Within DFT (PBEsol), a sheet of SnGeSe4 (-1.2% biaxial strain in its plane) (remark: without LO-TO splitting) is found to have an ω_max(Γ) of 289 cm⁻¹.

the Ni-Al compound NiAl2 (I4/mmm, #139) was studied in DFT (r2SCAN) (remark: without LO-TO splitting), where its ω_max(Γ) equals 458 cm⁻¹.

Cs2NaLaF6 (Fm-3m) was studied in PET-MAD-S 1.6 (machine-learned potential) (remark: without LO-TO splitting), where its ω_max(Γ) equals 459 cm⁻¹.

Within MACE-MPA-0 (machine-learned potential), lithium iron copper oxide (LiFe2CuO6) (R32, #155) (remark: not the ground state; without LO-TO splitting) is found to have an ω_max(Γ) of 497 cm⁻¹.

ordered Ba0.5Ca0.5ZnGe (P-6m2, #187) was studied in MACE-MPA-0 (machine-learned potential) (remark: without LO-TO splitting), where its ω_max(Γ) equals 184 cm⁻¹.

lanthanum iron aluminum oxide (La2FeAlO6) (P4/mmm, #123) was studied in CHGNet 0.3.0 (machine-learned potential) (remark: without LO-TO splitting), where its ω_max(Γ) equals 640 cm⁻¹.

In the lab, unstrained AgCrSe2 (R3m) shows a highest zone-centre phonon of 263.7 cm⁻¹ (single crystal, in the basal plane, 14 K, infrared reflectivity). AgCrSe2 (silver chromium diselenide) (R3m, #160) ((0001) plane strained biaxially by -0.5%) was studied in DFT (PBE) (remark: without LO-TO splitting), where its ω_max(Γ) equals 267 cm⁻¹.

Within WC, Si3C5 (P-43m, #215) (remark: without LO-TO splitting) is found to have an ω_max(Γ) of 892 cm⁻¹.

hcp cobalt ((0001) plane strained biaxially by +1.6%) was studied in DFT (r2SCAN) (remark: without LO-TO splitting), where its ω_max(Γ) equals 117 cm⁻¹.

Within PET-OMat-S (machine-learned potential), ordered Sn0.125Si0.875 (P-43m, #215) (uniaxial strain ∥ [110]: +1%) (remark: without LO-TO splitting) is found to have an ω_max(Γ) of 474 cm⁻¹.

Within MACE-MPA-0 (machine-learned potential), Fe2NiB3 (Cmcm) (remark: without LO-TO splitting) is found to have an ω_max(Γ) of 697 cm⁻¹.

When SnS2 (P-3m1) is measured, the highest zone-centre phonon is 339 cm⁻¹ (single crystal, room-temperature far-infrared reflectivity). 2H-tin disulfide was studied in PBE+D3(BJ) (remark: without LO-TO splitting), where its ω_max(Γ) equals 331 cm⁻¹.